DFT results

According to GGA-PBEsol, trigonal Cu₂ClBr (space group P3m1) ((0001) plane strained biaxially by +1.6%) has a theoretical band-gap energy of 0.3 eV.
At the GGA-PBEsol level, rhombohedral TiMn₃O₆ (space group R3) shows a volume of 10 A^3/atom.
According to HSE06@PBE, a nanosheet of In₄Se₃S (remark: doubtful) has an EA of 4.1 eV.
At the GGA-PBEsol level, rhombohedral TaGe₂Sb (space group R3m) shows a density of states within about 0.2 eV of the Fermi energy of 0.545 states/eV per atom and a mean magnitude of the group velocity on the Fermi surface of 3.869 10⁵ m/s.
At the SevenNet-l3i5 (machine-learned potential) level, SnGeSi2O8 (space group P2/m) shows a volume of 9 A^3/atom.
According to revPBE, trigonal InBP₂ (space group P3m1) (at the lattice parameters of GaBP₂) has a density of states within about 0.2 eV of the Fermi energy of 0.123 states/eV per atom.
At the rev-vdW-DF2 level, orthorhombic MgFeSn₂H₆ (space group Amm2) shows a volume of 11 A^3/atom.
According to HSE, hexagonal Ge₂Sb₂Te₅ (space group P-3m1) has a theoretical band-gap energy of 0.6 eV. Measurements on it find an optical gap of 0.5 eV (hexagonal).
According to GGA-PBE, AlP (space group P-6m2) has a volumetric mass density of 2.848 g/cc, a nearest-neighbor distance averaged over all atoms of 2.567 Å, a unit-cell parameter a of 3.570 Å, a c-axis lattice parameter of 3.061 Å and a shortest interatomic distance involving Al of 2.567 Å. In the lab, AlP (cubic, F-43m) shows a density of 2.4 g/cm³ (300 K).
According to CHGNet 0.3.0 (machine-learned potential), rhombohedral CuInO₂ (space group R3m) (at p = 1.5 GPa) has a volume of 14 A^3/atom. Experiment gives CuInO2 (R-3m) at ambient pressure a volume of 13.60 Å³/atom (diffraction).
According to MEAM (force field), MnFeCo2Ni4 (space group Pmm2) has a B0 of 187 GPa.
According to HSE06@PBE, low cristobalite (SiO₂) (uniaxially strained by +2% along [110]) has a theoretical band-gap energy of 7.3 eV. Experiment gives unstrained SiO2 (quartz, P3121) a band gap of 9.0 eV (approximate).
According to PET-OMat-S (machine-learned potential), rammelsbergite (NiAs₂) (space group Pnnm) has a formation energy from the elements of -0.3 eV/atom.
According to GGA-PBEsol, orthorhombic PdPt₂Ni₂ (space group Imm2) (at the lattice parameters of CoPt₂Ni₂) has a density of states within about 0.2 eV of the Fermi energy of 1.614 states/eV per atom, a near-EF spin polarization of -39.23 % and a max. atomic spin moment ms of 0.702 μ_B.
At the GGA-PBE level, tetragonal Li₆NCl₃ (space group I4/m) shows a volumetric mass density of 1.703 g/cc, a nearest-neighbor distance averaged over all atoms of 2.086 Å, a unit-cell parameter a of 6.111 Å, a c-axis lattice parameter of 8.459 Å and a first-shell ⟨d⟩ at the Cl site of 2.568 Å.
According to GFN1-xTB (tight binding), orthorhombic SbB₇N₈ (space group Amm2) has a wavenumber of the lowest-lying optical phonon at the Brillouin zone centre (negative if imaginary) of -567.2 cm⁻¹.
At the PBE+D3 level, orthorhombic Zn₃PBi (space group Pmm2) shows a density of states within about 0.2 eV of the Fermi energy of 0.240 states/eV per atom.
According to SevenNet-l3i5 (machine-learned potential), YCd4BiO4 (space group P4/mmm) has an elastic tensor component C44 of 13.89 GPa, an isotropic Poisson ratio (VRH) of 0.378, a longitudinal wave speed cL in a polycrystal of 3.616 km/s, a polycrystalline transverse sound velocity of 1.602 km/s and an elastic-constant Debye temperature TD of 200.5 K.
According to GGA-PBEsol, trigonal FeNiSbBr (space group P3m1) has a total magnetic moment per atom of 0.5 μB/atom.
At the MACE-MPA-0 (machine-learned potential) level, BiRuO3 (space group R3c) shows a G_VRH of 36.33 GPa, an isotropic Young's modulus in the Voigt–Reuss–Hill (VRH) scheme of 99.24 GPa, an elastic tensor component C11 of 211.5 GPa, an elastic tensor component C12 of 155.1 GPa, an elastic tensor component C13 of 92.71 GPa and an elastic tensor component C33 of 116.0 GPa.
At the PET-OMat-S (machine-learned potential) level, monoclinic Sn₂Pb₃Si₃ (space group Cm) shows a volume of 32 A^3/atom.
At the PET-OMat-S (machine-learned potential) level, tetragonal MnCuZnAl (space group P4mm) shows a wavenumber of the lowest-lying optical phonon at the Brillouin zone centre (negative if imaginary) of 58.01 cm⁻¹.
According to MACE-MPA-0 (machine-learned potential), cubic CuIn₂O₄ (space group Fd-3m) has a B0 of 110 GPa.
At the MACE-MPA-0 (machine-learned potential) level, rhombohedral Ru₃Rh (space group R-3m) shows a formation energy from the elements of 0.1 eV/atom.